Task: estimate the DFT-LDA result for substitutional Ta on the Sn site (site 2 of 2) in ordered Sn0.75Ge0.25O2 (space group Immm) (1 in every 6 substituted).
Answer: energy of substitution -4.06 eV

Q: What does GLLB-SC give for the (110) surface of zinc-blende GaN (space group F-43m) (6.4 Å film)?
A: The theoretical band gap is 3.43 eV.
As measured, bulk GaN (zincblende, F-43m) has a band gap of 3.3 eV (0 K, direct).

Task: estimate the DFT-LDA result for the (11-20) facet of CaSiGe (space group R3m) (7.8 Å thin film).
Answer: electron work function 3.40 eV

Q: What does DFT (PBEsol) give for cubic Ag2O?
A: The atomic volume is 17.3 Å³ per atom.
As measured, it has a volume of 17.50 Å³/atom (diffraction).

Task: estimate the SevenNet-l3i5 (machine-learned potential) result for the (110) facet of BiCoTi (space group F-43m) (8.4 Å thin film).
Answer: specific surface energy 1.23 J/m²

Q: What does PET-OMat-S+D3(BJ) (machine-learned potential) give for YTaBr2Cl6 (space group P1)?
A: The G_VRH is 4.78 GPa, the Young's modulus E in the Hill approximation is 12.53 GPa, the highest zone-center phonon frequency of the computed cell is 400.2 1/cm, the mixing energy relative to YTaCl8 and YTaBr8 in the P2 structure is 1.829 meV per atom and the VRH Poisson's ratio is 0.311.

Q: What does DFT-LDA give for alpha-Zr (space group P63/mmc)?
A: The N(E) within ~0.4 eV of EF is 1.088 states/eV per atom.

Q: What does r2SCAN meta-GGA give for the (001) facet of ordered Ge0.5Si0.5O2 (space group P-421m) (5.6 Å thin film) (remark: doubtful: it includes the strain energy of another functional's geometry)?
A: The specific surface energy is 1.20 J/m².